Calculated properties

Zn5PdMg2 (#139), v_Pd^× defect, 32-atom simulation cell by HSE06 hybrid DFT -> density of states within about 0.4 eV of the Fermi level 0.270 states/eV per atom
TcV (#221) by GGA-PBEsol -> volume 13.3 Å³/atom; vs measured: volume 13.77 Å³/atom (diffraction)
AuTi4AsN2(11-20) surface (#187), slab thickness = 4.6 Å by rev-vdW-DF2 -> work function 3.99 eV
Pt6Ge3Si (Amm2), (010) surface, 3.5 Å film by r2SCAN+SOC -> electron affinity 4.90 eV
BaIn2Te4 (I422), (100) surface, 16.9 Å film by HSE06 hybrid DFT -> electron affinity 4.02 eV
SnZnCa (#63) by optB88-vdW -> density of states within about 0.4 eV of the Fermi level 0.241 states/eV per atom
Al2Ga3N2Sb3(010) surface (#8), slab thickness = 5.7 Å by r2SCAN meta-GGA -> surface energy 0.28 J/m2
In5AlAs2Sb4 (P1) by optB88-vdW -> calculated gap between filled and empty levels 0.000 eV
L12 PtFe3, Co_Pt defect, substitution level 1/8 by r2SCAN meta-GGA -> density of states within about 0.4 eV of the Fermi level 0.862 states/eV per atom, spin polarisation near the Fermi level -74.81 %, net spin moment of the cell 75.67 μB, largest spin moment on one atom 3.091 μB
Pt3RhSr2Si4 (#115), v_Pt^× defect (4-fold site), 30-atom supercell, referenced to the pure elements by PET-OMat-S (machine-learned potential) -> defect formation energy 2.57 eV
CaS2O6, Na_Ca defect in a sheet, substitution level 1/4 by MS1 -> work function 8.12 eV
AgAu2Pd5 (#55) by r2SCAN meta-GGA -> lattice constant a 5.651 Å, lattice constant b 11.29 Å, lattice constant c 3.961 Å
MoV4, thin (0001)-oriented layer, parent-cubic {111} orientation, with a thickness of about 9 Å by vdW-DF3-opt1 -> calculated band gap 0.00 eV
Nb3S (#223) by r2SCAN meta-GGA -> volume 16.2 Å³/atom
Bi2S2Se(010) surface (#71), slab thickness = 11.1 Å by HSE06 hybrid DFT -> calculated smallest direct gap 1.641 eV
L12 Ir3Ti, Pt_Ti defect, substitution level 1/8 by r2SCAN meta-GGA -> substitution energy 3.81 eV
NbLi5O5 (#15), v_Li^× defect (site 1 of 3), 44-atom supercell, referenced to the pure elements by r2SCAN+D3(BJ)-ATM -> defect formation energy 4.97 eV
TaMgN2(101) surface (#141), slab thickness = 11.5 Å by HSE06 hybrid DFT -> density of states within about 0.2 eV of the Fermi level 0.182 states/eV per atom
Al5In2P2As5 (#160), Si_As defect (site 1 of 5), substitution level 1/20 by PET-MAD-S 1.6+D3(BJ) (machine-learned potential) -> substitution energy 2.12 eV
ThC, thin (001)-oriented layer, ~8 Å thick, outermost Th replaced by Y by PBEsol+SOC -> work function 2.64 eV
Sn2Al3RuY3 (#157), v_Sn^× defect, 27-atom supercell, referenced to the pure elements by r2SCAN+rVV10+SOC (remark: doubtful: it includes the strain energy of another functional's geometry) -> defect formation energy 2.70 eV
cristobalite-type GeO2 (#92), Nb_Ge defect, substitution level 1/8 by vdW-DF3-opt1 -> substitution energy -1.66 eV
RhCu5, (010) film, about 7 Å thick, with Pt for the outermost Cu by HSE06 hybrid DFT -> work function 5.56 eV
Fe5B2Si (#140), Pt_Si defect, substitution level 1/4 by r2SCAN meta-GGA -> lattice constant a 5.596 Å, lattice constant c 10.36 Å, mean distance from the doped site to its 10 nearest neighbours 2.496 Å, change in volume per atom 2.922 %